Calculated properties

HSE06 predicts that Y2NiCu (Amm2) has a lowest zone-centre optic mode frequency (negative when imaginary) of 118.5 cm-1.

MACE-MPA-0 (machine-learned potential) predicts that BaAg2Ge2 (I4/mmm) has a formation energy per atom of -0.35 eV per atom.

PBEsol gives AgCu2 (I4/mmm) a c-axis resistivity–mean free path product of 8.000 10⁻¹⁶ Ω m².

r2SCAN0 predicts that Cu8Se3O (F-43m) (remark: doubtful: the cell and its end members may not have kept one structure) has a mixing energy relative to Cu2O and Cu2Se in the Pn-3m structure of 88.52 meV atom⁻¹.

LDA predicts that ordered Ti0.5Zr0.5S0.5Se1.5 (P3m1) (on the lattice of TiPtSSe3) has a D(E) averaged from about 0.2 eV below to about 0.2 eV above EF of 0.223 states/eV per atom.

r²SCAN predicts that ordered CsAuZnTe0.5Se1.5 (Cm) (remark: doubtful) has an electron effective mass m* of 0.34 m_0.

PBEsol predicts that BaScZn (P4/mmm) has a lowest zone-centre optic mode frequency (negative when imaginary) of 46.61 cm-1.

mBEEF predicts that Al4Si (I4/m) has a volume of 15.5 Å^3/atom.

mTASK gives Ga4SnSb2Se (I-42m) a theoretical minimum direct band gap of 0.564 eV.

PBEsol gives AgVF6 (C2/m) (+1% uniaxial strain along [010]) an a-axis length of 9.506 Å, a b-axis lattice constant of 5.913 Å, a unit-cell parameter c of 5.492 Å, a ρ of 3.565 g/cm3, a nearest-neighbor distance averaged over all atoms of 1.862 Å and a minimum first-shell coordination distance d_min of F of 1.790 Å.

PET-OMat-S (machine-learned potential) predicts that Co2Fe3 (C2/m) (-2.4% biaxial strain in the (001) plane) has a strain energy of 15.62 meV atom⁻¹ and a mean in-plane stress σ∥ (positive = tensile) of -9.448 GPa.

PBEsol gives C15 LaMg2 (Fd-3m) a D(E) averaged from about 0.2 eV below to about 0.2 eV above EF of 0.951 states/eV per atom.

r2SCAN+D4+SOC predicts that wurtzite indium(III) antimonide (+1.5% uniaxial strain along [0001]) has a theoretical VBM–CBM gap of 0.00 eV. Measurements on unstrained InSb (zincblende, F-43m) find a band gap of 0.17 eV (300 K).

HSE06 predicts that hexagonal lithium peroxide (P63/mmc) (+1% biaxial strain in the (11-20) plane) has a theoretical VBM–CBM gap of 4.37 eV. As measured, unstrained LiO (P63/mmc) has an optical gap of 3.0 eV (powder, 295 K, UV/Vis diffuse reflectance).

r2SCAN+rVV10 predicts that HfMo4Se10 (P-3m1) (on the lattice of HfSn4Se10) (remark: doubtful: two programs disagree under rVV10) has an average Mo-site bond length (6 nearest neighbors) of 2.619 Å.

r²SCAN predicts that Ta3ZrW2 (P4/mmm) (on the lattice of Ta3NbW2) has a lowest zone-centre optic mode frequency (negative when imaginary) of 63.43 cm-1.